Computed values

Q: What does N12 give for Sc4YAl3N8 [R3m]?
A: The average volume per atom is 10 Å³/atom.

Q: What does HSEsol+SOC give for V3Ru [Immm]?
A: The average volume per atom is 13 Å³/atom.

Task: estimate the DFT-PBEsol result for K2YCoO4 [Pm].
Answer: average volume per atom 15 Å³/atom

Task: estimate the DFT-PBEsol result for Ba2AuSb [P4/mmm].
Answer: average volume per atom 34 Å³/atom

Task: estimate the DFT-HSE06 result for SrHfIrAl [F-43m].
Answer: average volume per atom 19 Å³/atom

Task: estimate the DFT-HSE06 result for Pt6Te3Se [R3].
Answer: average volume per atom 20 Å³/atom

Q: What does SCAN+rVV10 give for LaYAgZn [P4mm] (remark: doubtful: the cell isn't fully relaxed)?
A: The average volume per atom is 24 Å³/atom.

Task: estimate the DFT-PBEsol result for GaAl3N2As2 [Cm].
Answer: average volume per atom 16 Å³/atom

Q: What does BEEF-vdW give for CdHg3Te4 [I-42m] (at 3 GPa)?
A: The average volume per atom is 35 Å³/atom.

Q: What does r2SCAN+SOC give for PtAu [P4/mmm] ((1,1) superlattice)?
A: The average volume per atom is 16 Å³/atom.

Q: What does r2SCAN+D3(BJ) give for K3VO8 [I-42m]?
A: The average volume per atom is 14 Å³/atom.

Q: What does PET-MAD-S 1.6 (machine-learned potential) give for InAl3Sb4 [Pmm2] (uniaxial strain ε = -0.8% along [100])?
A: The average volume per atom is 31 Å³/atom.

Task: estimate the CAM-B3LYP result for InGa2P3 [I-4m2].
Answer: average volume per atom 22 Å³/atom

Task: estimate the DFT-PBEsol result for Pb8SSe3Te4 [R-3m].
Answer: average volume per atom 30 Å³/atom

Q: What does DFT-PBEsol give for dicalcium stannate (Ca2SnO4) [Pbam] (P = 3 GPa)?
A: The average volume per atom is 13 Å³/atom.
Measurements on Ca2SnO4 (Pbam) at ambient pressure find a volume of 13.02 Å³/atom (diffraction).

Task: estimate the MS2 result for Ag3PO4 [I-42m].
Answer: average volume per atom 14 Å³/atom
In experiments on Ag3PO4 (P-43n), the volume is 13.68 Å³/atom (diffraction).

Task: estimate the PET-MAD-S 1.6+D3(BJ) (machine-learned potential) result for 1T-SnSe2 [P-3m1].
Answer: average volume per atom 26 Å³/atom
As measured, it has a volume of 25.64 Å³/atom (diffraction).

Task: estimate the DFT-HSE06 result for K2TlAsCl6 [R3] (remark: doubtful: the cell may not be fully relaxed).
Answer: average volume per atom 32 Å³/atom

Task: estimate the DFT-r2SCAN result for layered perovskite strontium pyroniobate [Cmc21].
Answer: average volume per atom 14 Å³/atom
In the lab, Sr2Nb2O7 (Cmc21) shows a volume of 13.58 Å³/atom (diffraction).

Task: estimate the MS-B86bl result for IrC2 [Immm].
Answer: average volume per atom 10 Å³/atom

Q: What does DFT-PBEsol give for Mg3HgO4 [Pmmm]?
A: The average volume per atom is 11 Å³/atom.

Q: What does DFT (LDA) give for Cu2CdTiS4 [I-42m]?
A: The average volume per atom is 19 Å³/atom.

Q: What does DFT-PBEsol give for InScTe [P4/nmm]?
A: The average volume per atom is 29 Å³/atom.

Q: What does PBEsol+D3 give for rock-salt NaF [Fm-3m] (-1.5% biaxial strain in the (111) plane)?
A: The average volume per atom is 12 Å³/atom.
When unstrained NaF (Fm-3m) is measured, the volume is 12.49 Å³/atom (341 K, diffraction).